Measurements on unstrained Fe2B (I4/mcm) find a volume of 9.24 Å³/atom (diffraction).
Q: What does PBEsol give for Fe2B [I4/mcm] (+2.4% biaxial strain in the (001) plane)?
A: The volume per atom is 8.9 Å³/atom.

In experiments on unstrained NbAs2 (C2/m), the volume is 18.01 Å³/atom (295 K, diffraction).
Q: What does PBEsol give for NbAs₂ [No. 12] (-1% equibiaxial strain in (100))?
A: The volume per atom is 17.4 Å³/atom.

Q: What does vdW-DF3-opt1 give for MgPbS2 [Pmc21]?
A: The volume per atom is 26.9 Å³/atom.

Q: What does PBEsol give for Cs₂PbF₂Cl₄ [No. 139]?
A: The volume per atom is 29.1 Å³/atom.